carbon dioxide (space group P3121)
functional: r²SCAN+D3(BJ)-ATM
cell volume per atom: 7 Å^3/atom
experiment: CO2 (Pa-3): volume = 14.82 Å³/atom (150 K, diffraction)

lead zirconate titanate 50/50 (space group P4/mmm)
functional: WC
calculated band gap: 1.7 eV

Ga1 Ni1 Ti1 (space group P-62m)
functional: DFT (PBE)
calculated band gap: 0.0 eV

ordered Si0.5Ge0.5 (space group P3m1), under 3 GPa
functional: DFT (PBEsol)
lattice parameter a: 3.887 Å
lattice constant c: 9.511 Å
density: 4.032 g/cm3
average nearest-neighbor distance ⟨dNN⟩: 2.363 Å
min. Ge–1NN distance: 2.379 Å
longest center-to-vertex distance in the Ge coordination polyhedron: 2.426 Å

C2 Ge1 Si2 Sn1 (space group P3m1)
functional: revPBE
D(E) averaged from about 0.2 eV below to about 0.2 eV above EF: 0.302 states/eV per atom

ordered ReS0.5Se1.5, 2D form, with the lattice vectors of W2SSe3
functional: r2SCAN meta-GGA
remark: doubtful
WF: 4.4 eV

ordered Sb2Te0.75Se2.25 (space group Pm), under uniaxial strain of -0.5% in the [010] direction
functional: PBE+D3(BJ)
strain energy Es: 0.138 meV per atom
tension-positive uniaxial stress: -0.305 GPa

NaYAsBr (space group P4/mmm), -3% biaxial strain in the (001) plane
functional: optB88-vdW
lowest optical phonon frequency at Γ (imaginary shown as negative): 62.50 cm⁻¹